Simulation summary

Formula, Space group, System, Theory, Remark, Result, lab value
copper(II) molybdate-III (010), "P-1, no. 2", 14.5-Å-thick slab, DFT (r2SCAN), not the ground state, electron affinity (EA) 6.19 eV, -
Ca2Nb2O7, Fd-3m, "Mo substituting for Nb, 1 in 8", B3LYP, -, calculated energy gap between occupied and unoccupied states 1.924 eV; total spin magnetic moment of the cell 1 Bohr magnetons; highest spin magnetic moment among all atomic sites 0.589 Bohr magnetons, -
CCrHfN, "P4/mmm, no. 123", "Hf-site Ti, 1 out of 8", DFT (r2SCAN), doubtful, substitutional energy 0.03 eV, -
KTcCl3, Cc, "neutral Cl interstitial, 40-atom cell", r²SCAN+rVV10, -, total spin magnetic moment of the cell 1 Bohr magnetons; highest spin magnetic moment among all atomic sites 0.607 Bohr magnetons, -
ε-indium monoselenide, -, "In-site Rh (site 2 of 2), 1 out of 16", HSE06+D3(BJ), doubtful: it includes the strain energy of another functional's geometry, substitutional energy 2.50 eV, -
InNi2SbTi2, "I-42d, no. 122", -, DFT-PBEsol, -, volume per atom 16.8 A^3/atom, -
Ag5Se, P-62m, -, SOGGA, -, "near-Fermi-level density of states (DOS, window half-width ≈ 0.4 eV) 0.206 states/eV per atom", -
In3Tm, "Pm-3m, no. 221", -, DFT (r2SCAN), -, volume per atom 24.5 A^3/atom, volume 23.72 Å³/atom (diffraction)